Calculated properties

Within HSE03, tetragonal NbScSi (P4/nmm) is found to have a density of states within about 0.4 eV of the Fermi level of 0.661 states/eV per atom.

tetragonal Ca2LiNSe (P4/mmm) was studied in r2SCAN, where its lattice constant a equals 4.795 Å, its lattice constant c equals 4.009 Å, its density equals 3.244 g/cm³, its mean distance to the nearest neighbour equals 2.386 Å and its mean distance from N to its 2 nearest neighbours equals 2.005 Å.

In experiments on AgIn2 (I4/mcm), the volume is 22.17 Å³/atom (diffraction). φ-AgIn2 (I4/mcm) was studied in HISS, where its volume equals 22.4 Å³/atom.

Within PBEsol, monoclinic C4HfScTi2 (P2/m) is found to have a formation energy of -0.77 eV/atom.

Within PBEsol0, trigonal AsF6NiRb (P3) is found to have a net magnetic moment of 0.22 μB/atom.

orthorhombic yttrium oxyorthogermanate (Cmc21) was studied in PBEsol, where its formation energy equals -2.91 eV/atom.

When B4Mn3 (Immm) is measured, the ordered moment is 0.44 μB (orthorhombic, for Mn, 4.2 K, Mn II site). Within PBEsol, orthorhombic B4Mn3 (Immm) is found to have a density of states within about 0.4 eV of the Fermi level of 0.618 states/eV per atom, a spin polarisation near the Fermi level of 14.43 %, a highest zone-centre vibration of the computed cell of 927.5 cm⁻¹ and a largest spin moment on one atom of 1.578 μB.

Within HSE06+D3(BJ), monoclinic AuF6NO2 (P2/m) (under 1 GPa pressure) is found to have a theoretical smallest direct gap of 4.369 eV.

Within r2SCAN, TlPF6 (R-3) is found to have a lowest optical phonon at the zone centre (negative if imaginary) of 50.53 cm⁻¹, a mean electronic relative permittivity of 2.256 and a long-wavelength refractive index (mean over directions) of 1.502.

Within LDA, Ti2SiN (P63/mmc) is found to have a theoretical band gap of 0.00 eV.

Within r2SCAN, tetragonal titanium orthosilicate (I-4) is found to have a volume of 20.6 Å³/atom.

monoclinic BrClFr2I4K4 (Cm) was studied in r2SCAN, where its mean electronic relative permittivity equals 2.665 and its long-wavelength refractive index (mean over directions) equals 1.632.

Within OFR2, tetragonal Al2ScSi (I-4m2) is found to have a formation energy of -0.38 eV/atom.

monoclinic CaCdPt2Y (C2) was studied in PET-OMAD-S (machine-learned potential), where its highest zone-centre vibration of the computed cell equals 231.0 cm⁻¹ and its energy of mixing from Ca2Pt2Cd and Y2Pt2Cd in the Immm structure equals 2.672 meV/atom.

Within LDA, Y2AsN (P4/mmm) (at 5 GPa) (remark: without LO-TO splitting) is found to have a highest zone-center phonon frequency of 321 cm-1.

Measurements on Li3Sb (Fm-3m) find a smallest direct gap of 3.1 eV (film, optical). Within mBJ+SOC, hexagonal lithium antimonide is found to have a theoretical smallest direct gap of 2.317 eV.